First-principles data

| compound | symmetry | case | functional | result | measured |
|---|---|---|---|---|---|
| monoclinic Ba6BiB3S12 | P21/c | - | SCAN | lattice constant a 12.954 Å; lattice constant b 21.213 Å; lattice constant c 8.448 Å; cell angle β 101.68 degrees | - |
| orthorhombic NaIn(TeO3)2 | Pbca | - | optB88-vdW | volume 15 Å³/atom | volume = 14.96 Å³/atom (298 K, diffraction) |
| alpha-BaZn2As2 | - | - | r²SCAN | volume 23 Å³/atom | volume = 23.19 Å³/atom (diffraction) |
| CdSiP2 | I-42d | - | HSE06+D3 | calculated least direct gap 1.93 eV | smallest direct gap = 2.71 eV (300 K, reflectance spectra) |
| alpha-ThSi2-type LaSi2 | I41/amd | - | BEEF-vdW | lattice constant a 4.339 Å; lattice constant c 13.812 Å | a = 4.322, c = 13.86 Å (α-ThSi2 type) |
| pyrochlore ytterbium titanate | - | - | vdW-DF3-opt2 | isotropic shear modulus 97.4 GPa; isotropic Young's modulus 248 GPa; isotropic Poisson's ratio 0.275; elastic constant C11 324 GPa; elastic constant C12 114 GPa; elastic constant C13 114 GPa | - |
| orthorhombic Ba3P3O10Cl | Pca21 | - | SCAN | lattice constant a 14.240 Å; lattice constant b 5.590 Å; lattice constant c 14.171 Å | a = 14.277, b = 5.597, c = 14.159 Å (293 K, diffraction, on the paper's own axes) |
| orthorhombic lanthanum scandate | - | - | r2SCANh | lattice constant a 5.787 Å; lattice constant b 8.084 Å; lattice constant c 5.668 Å | a = 5.791, b = 8.095, c = 5.68 Å (diffraction, on the paper's own axes) |
| monoclinic Tl2CeP2S7 | P21/c | - | LDA | lattice constant a 8.745 Å; lattice constant b 6.566 Å; lattice constant c 20.229 Å; cell angle β 107.05 degrees | - |
| Ta4AlC3 MAX phase | - | - | optB86b-vdW | bulk modulus 243 GPa | bulk modulus = 261 GPa (powder, anvil cell compression) |
| K4Ge(P2S6)2 | C2/c | on the r2SCAN+rVV10 structure | G₀W₀@HSE06 | calculated least direct gap 4.26 eV | - |
| CsCl-type TmCd | Pm-3m | - | HSE | elastic constant C33 85.9 GPa; elastic constant C44 53.3 GPa; elastic constant C66 53.3 GPa | - |